At the HSE06 level, Sr$_{3}$CaIrO$_{6}$(02$\bar{2}$1) surface (space group R$\bar{3}$c) (O (out of SrCaO$_{2}$) termination above O, Sr, Ir, Sr and O, from the bulk band edges) shows an ionization energy of 4.8 eV.
At the HSE06 level, ZnIn$_{2}$TeSe$_{3}$(001) surface (space group P1) (half a layer of In termination above 2 Se, from the bulk band edges) shows an ionization energy of 6.0 eV.
At the HSE06 level, C$_{12}$H$_{24}$MgO$_{2}$(001) surface (space group P$\bar{1}$) (H termination above H$_{2}$C, from the bulk band edges) shows an ionization energy of 4.5 eV.
According to HSE06, the (010) surface of chromium pentafluoride (CrF$_{5}$) (space group Pbcm) (half a layer of F termination above F, from the bulk band edges) has an ionization energy of 11.1 eV.
According to r²SCAN, Mg$_{3}$IrO$_{6}$(11$\bar{2}$0) surface (space group R$\bar{3}$) (O termination above Mg, from the bulk band edges) has an ionization energy of 6.3 eV.
According to HSE06, MgTi$_{11}$O$_{20}$(010) surface (space group Cm) (Ti$_{2}$O$_{2}$ termination above 2 O, from the bulk band edges) has an ionization energy of 2.7 eV.
According to HSE06, the (001) surface of nickel phosphorus trisulfide (NiPS$_{3}$) (space group C2/m) (3 S termination above P, from the bulk band edges) has an ionization energy of 6.8 eV. Measurements on NiPS3 (C2/m) find an ionisation energy of 6.2 eV (UV photoelectron spectroscopy).
According to HSE06, LaAsO$_{3}$(11$\bar{1}$) surface (space group P2$_{1}$/m) (O termination above AsO, from the bulk band edges) has an ionization energy of 6.1 eV.